{"formula": "CdN6", "sg": "C2", "xc": "rev-vdW-DF2", "calculated band gap [eV]": 1.97}
{"formula": "1T-SiTe2", "case": "-1.2% isotropic strain within the (0001) plane", "xc": "r2SCAN", "calculated band gap [eV]": 0.00}
{"formula": "InZnAuSc", "sg": "F-43m, No. 216", "xc": "HSE06", "calculated band gap [eV]": 0.00}
{"formula": "AlCu2BS4", "sg": "I-4, No. 82", "case": "-0.8% isotropic strain within the (001) plane", "xc": "HSE06", "calculated band gap [eV]": 3.07}
{"formula": "HfMoS4", "sg": "Pm", "xc": "HSE06+D3(BJ)", "calculated band gap [eV]": 0.00}
{"formula": "HgZn3S3Te", "sg": "P3m1", "xc": "HSE06", "calculated band gap [eV]": 0.72}
{"formula": "AgPt2Ta", "sg": "I4/mmm, No. 139", "case": "using the HfPt2Ag cell parameters", "xc": "LDA (VWN)", "calculated band gap [eV]": 0.00}
{"formula": "Mg2Zn5STe6", "sg": "R3m", "xc": "LDA", "calculated band gap [eV]": 0.63}
{"formula": "Ta2NbC2", "sg": "R-3m, No. 166", "case": "using the NbV2C2 cell parameters", "xc": "HISS", "calculated band gap [eV]": 0.00}
{"formula": "CdZn4S3Te2", "sg": "R3m", "case": "+1.5% biaxial strain in the (11-20) plane", "xc": "HSE06", "calculated band gap [eV]": 1.09}
{"formula": "PtRu", "sg": "P4/nmm, No. 129", "xc": "HSE06", "calculated band gap [eV]": 0.00}
{"formula": "La2ZnAl3", "sg": "R-3m", "case": "on the lattice of Sc2ZnAl3", "xc": "HISS", "calculated band gap [eV]": 0.00}
{"formula": "Ga2Te5", "sg": "I4/m, No. 87", "case": "under +2.4% shear between [001] and [110]", "xc": "DD-PBE0+SOC", "calculated band gap [eV]": 1.32, "experimental value": "Ga2Te5 (I4/m): smallest direct gap = 1.36 eV (film, optical absorption corrected for scattering)"}
{"formula": "NiTaP", "sg": "P63/mmc, No. 194", "xc": "HSE06", "calculated band gap [eV]": 0.00}
{"formula": "Sn2Pd2Ba", "sg": "C2/m, No. 12", "xc": "AM05", "calculated band gap [eV]": 0.00}
{"formula": "Zn4SSe3", "sg": "Cm, No. 8", "xc": "PBEsol", "calculated band gap [eV]": 1.35}